## HgZn4S5 (I-4m2)
PET-MAD-S 1.6+D3(BJ) (machine-learned potential) results
V/N: 20 Å^3/atom

## Bi2STeCl2 (P3m1), +1% uniaxial strain along [0001]
PET-MAD-S 1.6+D3(BJ) (machine-learned potential) results
V/N: 31 Å^3/atom

## Sr3OS2 (P-3m1, No. 164)
DFT-PBEsol results
V/N: 23 Å^3/atom

## Rb2NiF6 (Fm-3m, No. 225)
PET-OMat-S (machine-learned potential) results
V/N: 18 Å^3/atom
experiment: volume 16.83 Å³/atom (diffraction)

## Ca2RuGa3 (R-3m, No. 166)
DFT (r2SCAN) results
V/N: 19 Å^3/atom

## BaCuGe2 (R-3m)
DFT (r2SCAN) results
V/N: 23 Å^3/atom

## RuCuAl2 (Cmme, No. 67)
PET-OMat-S (machine-learned potential) results
V/N: 13 Å^3/atom

## Sn7C (Cm, No. 8)
DFT (r2SCAN) results
V/N: 30 Å^3/atom

## NaAgCdSnO4 (I-4, No. 82)
DFT-PBEsol results
V/N: 16 Å^3/atom

## RbCd4P2As (R-3m, No. 166), +1% biaxial strain in the (0001) plane
DFT (LDA) results
V/N: 25 Å^3/atom

## BeAuVO4 (I-4, No. 82)
DFT-PBEsol results
V/N: 13 Å^3/atom

## Ti3MoC2N2 (P4mm, No. 99)
optB86b-vdW results
V/N: 10 Å^3/atom

## GaAl2N3 (Imm2, No. 44)
DFT-PBEsol results
V/N: 11 Å^3/atom

## chalcopyrite AgGaSe2, +2.4% uniaxial strain along [110]
DFT (LDA) results
V/N: 24 Å^3/atom
experiment: unstrained AgGaSe2 (I-42d): volume 24.26 Å³/atom (diffraction)

## BaAuIn3 (I4mm, No. 107)
DFT-PBEsol results
V/N: 27 Å^3/atom

## Ti2AgPdGa2 (P-6m2), at 12 GPa
N12 results
V/N: 14 Å^3/atom